Computed values

formula, symmetry, system, observed, method, remark, result
rhombohedral Ru3TaO8, No. 148, -, -, r²SCAN, -, lattice parameter along the a axis 6.909 angstrom; unit-cell parameter c 8.541 angstrom; density 8.636 g/cm3; average distance from each atom to its closest neighbor 2.002 angstrom
tetragonal Co4FeMn3, No. 123, -, -, PET-OMat-S (machine-learned potential), without LO-TO splitting, ω_max(Γ) 291 cm⁻¹
rhombohedral AlGa3PSb3, No. 160, (0001) plane strained biaxially by -0.5%, -, GGA-PBEsol, -, DOS within ~0.2 eV of E_F 0.044 states/eV per atom; E_strain 0.579 meV/atom; average in-plane stress (tensile positive) -0.624 GPa
tetragonal IrMoTaMn, No. 129, -, -, PET-OMat-S (machine-learned potential), -, cell volume per atom 15.4 Å³ per atom
hexagonal GaZn4Pt2Si, No. 187, -, -, GGA-PBEsol, -, calculated energy gap 0.00 eV
tetragonal Cu3Co4, No. 139, "uniaxially strained by -3% along [100], zero transverse strain", -, r²SCAN, -, DOS within ~0.2 eV of E_F 0.619 states/eV per atom; spin polarisation of the electronic states near the Fermi level -58.33 %; maximum site-projected spin moment 1.769 μ_B
Pb2ZrSnO6, Pm, +1.5% biaxial strain in the (001) plane, -, GGA-PBEsol, -, calculated minimum direct energy gap 2.403 eV
Ba9Ge4O, I4/m, -, -, SevenNet-0 (machine-learned potential), -, ΔE_f -0.82 eV per atom
LuAlH6, R-3m, on the lattice of NdAlH6, -, PBEsol+U+SOC, "doubtful: differences from other cells or methods may come from unequal k-meshes, smearings or other settings", calculated minimum direct energy gap 2.553 eV
tetragonal Sn5RuU, No. 123, -, -, HSEsol, -, DOS within ~0.2 eV of E_F 0.442 states/eV per atom; spin polarisation of the electronic states near the Fermi level 25.84 %; maximum site-projected spin moment 2.248 μ_B
monoclinic Al2AuAg7Sb, No. 8, -, -, MACE-MPA-0 (machine-learned potential), -, minimum optical phonon frequency ω_min at the Γ point (imaginary modes negative) 44.47 cm⁻¹
Cu2Sb-type AlMnGe, No. 129, uniaxially strained by +1% along [100], unstrained AlMnGe (P4/nmm): volume = 15.15 Å³/atom (diffraction), r²SCAN, doubtful, cell volume per atom 14.9 Å³ per atom
Rh5GaAs, P4/mmm, -, -, HSE06, doubtful: it includes the strain energy of another functional's geometry, ΔE_f -0.49 eV per atom
CuAl2GeO6, P-3m1, -, -, r2SCAN+D3(BJ), -, R(589 nm) 10.47 %; n at 589 nm 1.938; extinction coefficient at 589 nm 0.166; n at 193 nm 1.855; extinction coefficient at 193 nm 0.350
tetragonal Ga3Co4Ge, No. 123, -, -, r²SCAN, -, DOS within ~0.2 eV of E_F 0.411 states/eV per atom; spin polarisation of the electronic states near the Fermi level 27.89 %; maximum site-projected spin moment 0.762 μ_B
tetragonal ZnNi8, No. 139, uniaxially strained by -2% along [110], -, r²SCAN, -, DOS within ~0.2 eV of E_F 1.148 states/eV per atom; spin polarisation of the electronic states near the Fermi level -70.53 %; maximum site-projected spin moment 0.613 μ_B
FeP4, C2221, -, volume = 14.13 Å³/atom (diffraction), MACE-MPA-0 (machine-learned potential), -, cell volume per atom 13.9 Å³ per atom
monoclinic Cu5Ag, No. 10, -, -, GGA-PBEsol, -, ΔE_f 0.07 eV per atom
rhombohedral CoIrV2, No. 166, -, -, r²SCAN, not the ground state; doubtful, "elastic modulus C44 49.61 GPa; highest phonon frequency at q = 0 for the cell used in the calculation 267.4 cm⁻¹; Poisson's ratio (Voigt–Reuss–Hill average) 0.375; speed of sound (longitudinal, polycrystalline) 5.226 km/s; S-wave velocity of the polycrystalline material 2.338 km/s; Θ_D (elastic) 332.3 K"
monoclinic NbNO2F6, No. 12, at a pressure of 0.5 GPa, -, r2SCAN+D3(BJ), doubtful, calculated energy gap 4.23 eV
TiNb3C3, R3m, -, -, GGA-PBEsol, -, cell volume per atom 12.0 Å³ per atom
Mg2In2S3Te2, P-3m1, -, -, rSCAN, doubtful: it includes the strain energy of another functional's geometry, ΔE_f -0.98 eV per atom
orthorhombic GaInSSe, No. 31, (001) plane strained biaxially by +1%, -, GGA-PBEsol, doubtful: it relaxed to a cell whose proportions differ from the given one's by over 8%, hole effective mass (harmonic mean over directions) 0.464 m0; E_strain 0.665 meV/atom; average in-plane stress (tensile positive) 0.647 GPa
WFe2Ni, P4/mmm, +1.6% biaxial strain in the (001) plane, -, r²SCAN, -, DOS within ~0.2 eV of E_F 0.527 states/eV per atom; ⟨v_F⟩ 3.514 10⁵ m/s; spin polarisation of the electronic states near the Fermi level -43.14 %; maximum site-projected spin moment 1.719 μ_B; orbital contribution to the magnetic moment of the most magnetic element 0.044 μ_B; E_strain 5.718 meV/atom